At the r2SCAN level, C3 Hf1 Ta2 V1 [#160] shows an atomic volume of 12 Å³/atom.
At the PBEsol level, Bi1 Cu1 In2 [#160] (under biaxial strain of +2.4% in the (0001) plane) shows an atomic volume of 24 Å³/atom.
At the PBEsol level, ordered Mg2Sn0.5Si0.5O4 [#156] (-1% [1-100] uniaxial strain) shows an atomic volume of 11 Å³/atom.
According to PBEsol, anti-NiAs-type NbN (P = 1.5 GPa, initial structure type NiAs) has an atomic volume of 11 Å³/atom. In experiments on NbN (P63/mmc) at ambient pressure, the volume is 10.55 Å³/atom (diffraction).
At the r²SCAN+D3(BJ) level, Nb3 S8 Ti1 [#164] shows an atomic volume of 19 Å³/atom.
At the PBEsol level, Bi-IV (-1% [010] uniaxial strain) shows an atomic volume of 31 Å³/atom. Experimentally, unstrained Bi (R-3m) has a volume of 34.99 Å³/atom (4 K, diffraction).
According to PBEsol, Au1 Ca1 La1 S1 Se2 [#63] has an atomic volume of 24 Å³/atom.
According to r2SCAN, Ca1 Mg1 Si2 Zn1 [#119] has an atomic volume of 19 Å³/atom.
At the SevenNet-0+D3(BJ) (machine-learned potential) level, C4H10O [P1] shows an atomic volume of 8 Å³/atom. Experimentally, C4H10O (P1) has a volume of 7.99 Å³/atom (110 K, diffraction).
According to PET-OMat-S (machine-learned potential), C2 Si1 Ti1 [#160] has an atomic volume of 12 Å³/atom.
At the MACE-MPA-0 (machine-learned potential) level, Al4 Co1 Cu3 Ta4 [#38] (at 15 GPa) shows an atomic volume of 13 Å³/atom.
According to HSE06, As1 Au1 Se4 [#15] has an atomic volume of 29 Å³/atom.
At the GFN1-xTB (tight binding) level, C2 Si3 [#74] (at 1.5 GPa) (remark: doubtful: it relaxed to a cell whose proportions differ from the given one's by over 8%) shows an atomic volume of 13 Å³/atom.
According to HSE06, Ir5 Ta1 [#12] has an atomic volume of 15 Å³/atom.
According to PBEsol, Bi1 Na1 O6 Zr2 [#12] has an atomic volume of 16 Å³/atom.
At the MACE-MPA-0 (machine-learned potential) level, Ti4AlN3 MAX phase shows an atomic volume of 11 Å³/atom. As measured, it has a volume of 11.33 Å³/atom (diffraction).
At the MACE-MPA-0 (machine-learned potential) level, C1 Ge1 O4 [#82] shows an atomic volume of 12 Å³/atom.
According to PBEsol+D3, Li2S [Pnma] has an atomic volume of 14 Å³/atom. In experiments on Li2S (Fm-3m), the volume is 15.62 Å³/atom (diffraction).
At the PBEsol level, Al1 Bi1 Ga2 N4 [#40] (remark: doubtful: it relaxed to a cell whose proportions differ from the given one's by over 8%) shows an atomic volume of 13 Å³/atom.
According to PET-OMAD-S (machine-learned potential), Cd1 Mg1 N1 Sc1 [#11] (Pm configuration, 56% heteroatomic pairs) has an atomic volume of 17 Å³/atom.
According to PBEsol, AuPd2CuSn2 [P3m1] (-0.5% uniaxial strain along [1-100]) has an atomic volume of 17 Å³/atom.
According to rMS-RPBEl, Al3 Pt2 [#164] (-1.2% [0001] uniaxial strain) has an atomic volume of 16 Å³/atom.
According to MACE-MPA-0 (machine-learned potential), Ca1 Fe1 Ge2 Ir1 [#119] (under biaxial strain of -0.75% in the (100) plane) has an atomic volume of 17 Å³/atom.
According to PBEsol, Mg2SiS4 [P-3m1] (+1% uniaxial strain along [11-20]) has an atomic volume of 20 Å³/atom.